First-principles data

Calculations on a neutral missing oxygen atom (2-fold site) in CdHfO₃ [#155] (30-atom cell, chemical potentials of the pure elements) with SevenNet-l3i5 (machine-learned potential) yield a formation energy of 5.18 eV. Calculations on Co₄Pt₂Ni [#12] with EAM (force field) yield a volume of 12.1 Å³ per atom. With r²SCAN, we obtain for Y₂TaNbO₈ [#3] (remark: doubtful: it includes the strain energy of another functional's geometry) a formation energy of -3.50 eV per atom. With GGA-PBE, we obtain for CaCN₂ (11-20) [#166] (7.4 Å thick film) an electron affinity of 1.68 eV. Calculations on ZnGeN₂ (11-20) [#156] (4.8 Å thick film) with GGA-PBEsol yield an ionization potential of 5.67 eV. With WC, we obtain for FeNiZnSn (1 1 0) [#99] (6.4 Å thick film) a density of states within about 0.2 eV of the Fermi level of 0.732 states/eV per atom, a spin polarisation near the Fermi level of -18.54 % and a largest spin moment on one atom of 2.677 μB. Calculations on rutile VO2 [P42/mnm] with GGA-PBE yield a density of states within about 0.4 eV of the Fermi level of 0.545 states/eV per atom, a spin polarisation near the Fermi level of 85.41 % and a largest spin moment on one atom of 1.051 μB. With GGA-PBE, we obtain for Cr substituting for Fe in FeNi2 [I4/mmm] (1 in 9) (remark: doubtful) a lattice constant a of 2.505 Å, a lattice constant c of 10.66 Å, a mean distance from the doped site to its 12 nearest neighbours of 2.505 Å and a change in volume per atom of -0.330 %. With GGA-PBE, we obtain for NaMo₃Se₃ (0001) [#176] (4.5 Å thick film) an ionization potential of 4.27 eV. Calculations on the (0001) surface of SrCd2P2 [P-3m1] (7.3 Å film) with HSE06@PBE yield an ionization potential of 4.63 eV. With MACE-MPA-0+D3(BJ) (machine-learned potential), we obtain for Mg₂CdZnO₄ (11-20) [#156] (5.1 Å thick film) a surface energy of 1.31 J/m². In the lab, NbSiAs (P4/nmm) shows a = 3.491, c = 7.899 Å (diffraction). With GGA-PBEsol, we obtain for NbSiAs [#129] a lattice constant a of 3.475 Å, a lattice constant c of 7.875 Å, a density of 6.843 g/cm³, a mean distance to the nearest neighbour of 2.595 Å and a shortest distance between two atoms of 2.457 Å. Calculations on hafnium replacing titanium in C54 TiGe₂ [#70] (Hf doping level: 25%) with r²SCAN yield a lattice constant a of 5.078 Å, a lattice constant b of 8.692 Å, a lattice constant c of 8.846 Å, a mean distance from the doped site to its 10 nearest neighbours of 2.839 Å and a change in volume per atom of 2.754 %. In experiments on TiC (Fm-3m), the bulk modulus is 242 GPa (rock-salt). With MACE-MPA-0 (machine-learned potential), we obtain for rock salt TiC a bulk modulus of 275 GPa. Experimentally, TiSi2 (Fddd) has a work function of 3.95 eV. With RPBE, we obtain for the (100) surface of C49 TiSi2 [Cmcm] (5.3 Å film) a work function of 4.37 eV. Calculations on the (110) surface of Ru2CoNi [Pmmm] (6.3 Å film) with GGA-PBEsol yield a work function of 5.15 eV. Calculations on NaAg₃Ge₂S₆ [#1] with r²SCAN (remark: doubtful: the cell and its end members may not have kept one structure) yield an energy of mixing from Ag2GeS3 and Na2GeS3 in the Cmc21 structure of 6.302 meV/atom. With GGA-PBE, we obtain for Ti substituting for Zr in HfZrO4 [P-4m2] (1 in 4) (remark: doubtful) a lattice constant a of 3.621 Å, a lattice constant c of 5.095 Å and a change in volume per atom of -2.179 %. With r²SCAN, we obtain for Sn5Ge11 [Pm] a volume of 26.6 Å³ per atom. Calculations on MnP-type PdSi (0 0 1) [#62] (15.2 Å thick film) with GGA-PBE yield a work function of 4.54 eV. Calculations on WMo6C7 [P-6m2] with PET-MAD-S 1.6 (machine-learned potential) yield a shear modulus (Hill average) of 170.5 GPa, a Young's modulus (Hill average) of 428.1 GPa, an elastic constant C11 of 509.4 GPa, an elastic constant C12 of 158.3 GPa, an elastic constant C13 of 151.1 GPa and an elastic constant C33 of 705.8 GPa. Calculations on the (010) surface of TiTaGe2 [Amm2] (6.1 Å film) with GGA-PBE yield a work function of 3.82 eV. Calculations on a two-dimensional (2D) nanosheet of Zr₂SnPtS₈ [#12] (2 layers thick) with r2SCAN+D3(BJ) yield an ionization potential of 6.77 eV. Calculations on the (010) surface of monoclinic HfO2 [P21/c] (10.3 Å film) with HSE06@PBE yield an ionization potential of 4.74 eV.